DFT results

Hf3Os4Ga2 (I4/mmm) | r2SCAN | bulk modulus K 229 GPa
(100) KPdNb3O9 surface (Pnc2) | r2SCAN | γ_surf 0.81 J/m²
PtBiSb (P2_13) | r2SCAN | cell volume per atom 24.4 A^3/atom
MgMnO3 (R3c), (10-14) surface | r2SCAN (remark: may be polar) | γ_surf 1.80 J/m²
PbCo7F16 (C2) | r2SCAN+U | crystallographic density Dx 5.51 g/cm^3 | decomposition energy (negative if stable) 67 meV/atom
KSc(CO3)2 (R-3c) | r2SCAN | magnetic moment 0.00 Bohr magnetons per atom
Cu3Sn4I (P-3m1) | r2SCAN+rVV10 | magnetic moment 0.00 Bohr magnetons per atom
MgZrF6 (magnesium hexafluorozirconate) (R-3) | DD-r2SCANH with spin-orbit coupling | energy by which the lowest direct gap exceeds the band gap with the DD-r2SCANH functional 0.00 eV
Li8SrPb3Ge4S16 (I-4m2) | r2SCAN | shear modulus G 23 GPa | elastic modulus (E) 58 GPa
(110) RhNb2O6 surface (P4_2/mnm) | r2SCAN | work function Φ 5.06 eV
CaP2O6N2H6 (P-3) | r2SCAN+rVV10 | bulk modulus K 50 GPa
(110) Sc3ZrRh4SbTe3 surface (P-43m) | r2SCAN | ionization energy 3.74 eV
K3Y3Sb4 (I-43d) | HSE06 | calculated band-gap energy 1.39 eV
B5As3S3 (Pna2_1) | r2SCAN+rVV10 | crystallographic density Dx 4.06 g/cm^3 | decomposition energy (negative if stable) 62 meV/atom | cohesive energy 4.79 eV/atom
AlSeF7 (P-1) | r2SCAN+rVV10 | magnetic moment 0.00 Bohr magnetons per atom
Hf2AlC MAX phase | r2SCAN | formation energy -0.77 eV/atom
(100) Zr15WO9N16 surface (P1) | r2SCAN | γ_surf 1.42 J/m²
Cd2NF (I4_1/amd) | r2SCAN+rVV10 | formation energy -0.72 eV/atom
TlSe-type thallium indium diselenide | HSE06 | calculated band-gap energy 1.21 eV; vs experiment: band gap 1.12 eV (thermal gap from electrical transport)
Ti2GaO (P6_3/mmc) | r2SCAN | formation energy -1.59 eV/atom
Sr39LaCu15CdO64 (C2) | r2SCAN+U | magnetic moment 0.00 Bohr magnetons per atom
NaTeO3 (R3) | r2SCAN+rVV10 | cell volume per atom 12.4 A^3/atom
LiBa2BiSe (P63/mmc) | r2SCAN+rVV10 | crystallographic density Dx 5.53 g/cm^3 | decomposition energy (negative if stable) 13 meV/atom | cohesive energy 3.82 eV/atom
ScMoO2 (C2/c) | r2SCAN+U | bulk modulus K 141 GPa